Simulation summary

LDA gives MnAg7AuCu2 (No. 8) a net spin moment of 0.37 μB per atom.
PBEsol gives the point defect Cu_Pt (next to 2 Ga, 8 Pt and 2 Y) in YPt6Ga (No. 123) (1 in every 24 substituted) a ΔE_sub of 0.33 eV.
r2SCAN+D3(BJ) predicts that the point defect Al_Hg in mercury monoxide (HgO) (No. 15) (1 in every 18 substituted) has an a of 6.297 Å, a cell parameter along the b axis of 3.411 Å, a unit cell dimension c of 6.610 Å, a ⟨dNN⟩ (dopant site, 2-fold coordination) of 1.837 Å and a change in average atomic volume of -4.264 %.
MACE-MPA-0 (machine-learned potential) predicts that europium dicarbide (EuC2) (No. 139) has a cell volume per atom of 17.2 Å3/atom. As measured, EuC2 (C2/c) has a volume of 18.70 Å³/atom (298 K, diffraction).
r2SCAN+rVV10 predicts that the neutral point defect Va_Co in CoTeBr (No. 8) (36-atom supercell) has a computed largest eigenvalue gap in the neighborhood of the Fermi level of 0.346 eV and a computed occupied-unoccupied gap of 0.346 eV.
AM05 predicts that the point defect Ge_In in Y6PtIn2 (No. 189) (1 in every 6 substituted) has an electronic DOS in a window of about ±0.4 eV centered on the Fermi energy of 1.334 states/eV per atom.
r²SCAN gives alpha-sodium monouranate a computed Eg of 2.13 eV.
MACE-MPA-0+D3(BJ) (machine-learned potential) predicts that the neutral point defect Sb_Bi (site 2 of 4) in Bi4Sb2Se3Te6 (No. 156) (45-atom cell, chemical potentials of the pure elements) has a defect formation energy of 0.31 eV.
PBEsol predicts that a (100) slab of Ba2InO4 (No. 139) (10.5 Å slab) has an electronic DOS in a window of about ±0.2 eV centered on the Fermi energy of 1.212 states/eV per atom.
LDA predicts that a (100) slab of In2AlN2As (No. 44) (9.2 Å slab) (remark: doubtful: it includes the strain energy of another functional's geometry) has a surface energy γ of 1.05 J m-2.
PET-OMat-S (machine-learned potential) gives a (110) slab of ScVFe2 (No. 123) (10.3 Å slab) a surface energy γ of 1.89 J m-2.
r²SCAN gives MgHfPt2Sb2 (No. 43) a computed occupied-unoccupied gap of 0.020 eV.
r²SCAN gives the neutral point defect Va_Te (site 6 of 6) in MgCd2Zn3Te6 (No. 25) (24-atom cell, chemical potentials of the pure elements) a defect formation energy of 2.89 eV.
HSE06 gives a (001) slab of W4Mo4Cr (No. 69) (13.2 Å slab) a WF of 4.74 eV.
rVV10 gives the point defect Pb_In in In2Bi2Se5 (No. 164) (1 in every 14 substituted) (remark: doubtful: the cells may differ in a second way, such as a distortion that only some of them made, so their differences needn't come from the stated change) a ⟨dNN⟩ (dopant site, 6-fold coordination) of 3.117 Å.
PBEsol predicts that the (010) surface of MnPdTe4 (C2/m) (4.0 Å film) has a mean nearest-neighbour (NN) spacing of 2.546 Å, a film thickness measured between the outermost atomic centers of 2.238 Å and a smallest interatomic separation of 2.515 Å.